Crystal & Symmetry & Case & Method & Remark & Result & expt. \\
\hline
rhombohedral BiFeO$_{3}$ & R3c, #161 & +1.5% biaxial strain in the (0001) plane, other dimensions held & DFT (PBEsol) & not the ground state & density of states within about 0.2 eV of the Fermi level 0.635 states/eV per atom; spin polarisation near the Fermi level -56.50 %; largest spin moment on one atom 2.943 μB; mean in-plane stress, positive in tension 4.598 GPa & unstrained BiFeO3 (R3c): ordered moment = 3.8 μB (for Fe, approximate) \\
orthorhombic W$_{4}$Ag & Fmmm, #69 & - & DFT (PBE) & - & density of states within about 0.2 eV of the Fermi level 0.549 states/eV per atom & - \\
BiSbSe3 & Pnma & -2% uniaxial strain along [010] & DFT-LDA & - & energy relative to the unstrained cell 2.361 meV/atom; uniaxial stress, positive in tension -1.436 GPa & - \\
orthorhombic Sn$_{3}$Ge$_{5}$C$_{2}$ & Imm2, #44 & - & revPBE+D3(BJ) & doubtful: the k-mesh, or the interpolation on it, may be too coarse & density of states within about 0.2 eV of the Fermi level 0.158 states/eV per atom & - \\
Mo3Sb2 & R-3m & - & DFT (PBE) & - & volume 19.8 Å³/atom & - \\
tetragonal PbZrO$_{2}$Se & P4mm, #99 & - & DFT-LDA & - & hole mass (harmonic mean over directions) 0.520 m_e & - \\
rhombohedral Sn$_{5}$Se$_{2}$Te$_{3}$ & R$\bar{3}$m, #166 & -1.2% uniaxial strain along [0001] & DFT-LDA & - & volume 28.8 Å³/atom & - \\
perovskite MgGeO$_{3}$ & - & +0.5% biaxial strain in the (001) plane & DFT (PBEsol) & without LO-TO splitting & highest zone-center phonon frequency 733 cm-1 & unstrained MgGeO3 (R-3): highest zone-centre phonon = 719 cm⁻¹ (powder, 293 K, Raman spectroscopy) \\
monoclinic MnCo$_{2}$Pd$_{5}$ & Pm, #6 & - & MACE-MPA-0 (machine-learned potential) & - & shear modulus (Hill average) 57.57 GPa; Young's modulus (Hill average) 153.5 GPa & - \\
rock-salt ZnO & - & +3% shear strain between [110] and [001] & DFT (PBE) & - & lowest optical phonon at the zone centre (negative if imaginary) 205.5 cm⁻¹; mean electronic relative permittivity 5.546; long-wavelength refractive index (mean over directions) 2.355 & unstrained ZnO (P63mc): electronic permittivity = 3.7; unstrained ZnO (wurtzite, P63mc): refractive index = 2.029 (one of two listed values) \\
rhombohedral Al$_{2}$AsSb & R3m, #160 & - & DFT-LDA & - & mean electron effective mass 0.08 m_e & - \\
hexagonal CdTe & - & - & DFT (PBE) & - & shear modulus (Hill average) 11.64 GPa; Young's modulus (Hill average) 31.73 GPa; elastic constant C11 55.13 GPa; elastic constant C12 33.19 GPa; elastic constant C13 26.24 GPa & CdTe (F-43m): shear modulus = 14 GPa (polycrystal, 298 K); CdTe (zincblende, F-43m): Young's modulus = 37 GPa \\
tetragonal Rb$_{4}$HCl$_{3}$ & P4/mmm, #123 & - & DFT (PBEsol) & - & lattice constant a 4.567 Å; lattice constant c 12.82 Å; density 2.788 g/cm³; mean distance to the nearest neighbour 3.153 Å & - \\
orthorhombic Sr$_{2}$HfTiO$_{6}$ & Pmm2, #25 & +3% shear strain between [010] and [100] & DFT (PBEsol) & - & mean electron effective mass 1.50 m_e & - \\
cubic BaZrO$_{3}$ & - & -2.4% uniaxial strain along [111] & PET-MAD-S 1.6 (machine-learned potential) & - & volume 14.7 Å³/atom & unstrained BaZrO3 (Pm-3m): volume = 14.73 Å³/atom (diffraction) \\
h-BN & P6$_{3}$/mmc, #194 & - & DFT-LDA & - & lowest optical phonon at the zone centre (negative if imaginary) 56.34 cm⁻¹ & - \\
Mo6InS8 & R-3 & -1.5% biaxial strain in the (0001) plane & DFT (r2SCAN) & - & calculated band gap 0.00 eV & - \\
MoO$_{3}$ & - & atomically thin sheet, +2.4% biaxial strain in its plane & DFT (PBE) & - & ionization energy 8.63 eV & - \\
hexagonal MoP & P6$_{3}$/mmc, #194 & - & LAK & - & density of states within about 0.2 eV of the Fermi level 0.421 states/eV per atom; mean Fermi velocity 5.991 10⁵ m/s & - \\
rhombohedral PdNiSi$_{4}$ & R$\bar{3}$m, #166 & - & PET-OMat-S (machine-learned potential) & doubtful: it relaxed to a cell whose proportions differ from the given one's by over 8% & lowest optical phonon at the zone centre (negative if imaginary) 60.24 cm⁻¹ & - \\
hexagonal Ba$_{2}$Sr$_{2}$Ni$_{3}$F$_{14}$ & P$\bar{6}$2m, #189 & - & PBE+U & - & largest spin moment on one atom 1.840 μB & - \\
HfSnO4 & R-3m & - & SevenNet-l3i5 (machine-learned potential) & - & volume 11.3 Å³/atom & - \\
monoclinic WMo$_{3}$ & C2/m, #12 & -0.5% biaxial strain in the (010) plane & DFT (r2SCAN) & - & volume 15.7 Å³/atom & - \\
Co2Ge & Pnma & - & DFT-LDA & - & net magnetic moment 0.15 μB/atom & - \\
orthorhombic SrSnS$_{3}$ & Pnma, #62 & +3% uniaxial strain along [100] & PBE+D3(BJ) & - & mean electron effective mass 0.51 m_e & - \\
trigonal Au$_{2}$Ga$_{2}$Se$_{3}$Te & P3m1, #156 & on the lattice of In2Ga2Se3Te & PBE+D3(BJ) & - & mean distance to the nearest neighbour 2.508 Å; mean distance from the Au site to its 4 nearest neighbours 2.471 Å & - \\
monoclinic HfWO$_{5}$ & Pc, #7 & - & DFT-LDA & doubtful: it includes the strain energy of another functional's geometry & formation energy -2.93 eV/atom & - \\
orthorhombic Zr$_{3}$SiO$_{8}$ & Amm2, #38 & on the lattice of Zr3TiO8 & SCAN & - & calculated smallest direct gap 3.802 eV & - \\
chalcopyrite AgAlS2 & I-42d & - & DFT (PBEsol) & - & shear modulus (Hill average) 20.92 GPa; Young's modulus (Hill average) 57.40 GPa; elastic constant C11 95.51 GPa; elastic constant C12 66.53 GPa; elastic constant C13 65.29 GPa & - \\
monoclinic CdHg$_{2}$Zn$_{3}$Te$_{6}$ & Cm, #8 & - & Stillinger-Weber (force field) & - & shear modulus (Hill average) 18.69 GPa; Young's modulus (Hill average) 49.70 GPa; Poisson's ratio (Hill average) 0.330; longitudinal speed of sound in a polycrystal 3.341 km/s; transverse speed of sound in a polycrystal 1.683 km/s; elastic Debye temperature 179.0 K & - \\
tetragonal PtS & P4$_{2}$/m, #84 & on the lattice of PdS & hybrid DFT (HSE06) & - & calculated smallest direct gap 1.264 eV & unstrained PtS (P42/mmc): optical gap = 0.8 eV (300 K, direct) \\
rhombohedral Ga$_{2}$Al$_{2}$AsSb$_{3}$ & R3m, #160 & -1.5% uniaxial strain along [0001] & DFT (r2SCAN) & - & lattice constant a 4.279 Å; lattice constant c 41.24 Å; density 4.828 g/cm³; mean distance to the nearest neighbour 2.576 Å; shortest distance from Al to its first shell of neighbours 2.562 Å; longest distance from Al to its first shell of neighbours 2.652 Å & - \\